compound	space group	method	remark	calculated band gap [eV]	lab value
LaScP2O2N4	C2/c	hybrid DFT (HSE06)	-	4.66	-
tetragonal S₄Se₆Si₅	I-4	DFT (r2SCAN)	-	2.88	-
pyrochlore NbO₃Tl	-	r²SCANh	-	1.08	-
monoclinic Bi₂Cs₄SnTe₂Zn	C2/m	hybrid DFT (HSE06)	-	1.14	-
cubic PSc	F-43m	HSE06+D3	-	2.38	PSc (Fm-3m): band gap 1.1 eV (p to d gap)
tetragonal InLiS₂	I4₁/amd	hybrid DFT (HSE06)	-	1.86	InLiS2 (orthorhombic wurtzite-type (beta-NaFeO2 type), Pna21): band gap 3.57 eV (single crystal, 300 K, optical absorption edge)
orthorhombic Mg₄STe₃	Pmm2	DD-r²SCANH with spin-orbit coupling	-	3.29	-
Ba4ScO4	I4/m	DFT-PBEsol	-	0.00	-
Ag2CuPO4	P1	DD-RSH-CAM with spin-orbit coupling	-	2.36	-
monoclinic CdCu₂GeS₃Te	Cm	hybrid DFT (HSE06)	-	1.20	-
DyPdAgZn	F-43m	DFT-PBEsol	4f levels left out	0.00	-
tetragonal Ba₂FO₄RbSi	I4/mcm	G0W0 with spin-orbit coupling	-	7.17	-